rhombohedral ordered Hg0.5Cd0.5S0.75Te0.25 [R3m, No. 160]
functional: r2SCAN
lowest optical phonon frequency at Γ (imaginary shown as negative): 13.92 1/cm

beta-W-type InNb3, at 6 GPa
functional: r²SCAN+SOC
mean atomic volume: 18.1 Å³/atom
expt.: InNb3 (Pm-3n) at ambient pressure: volume = 18.64 Å³/atom (diffraction)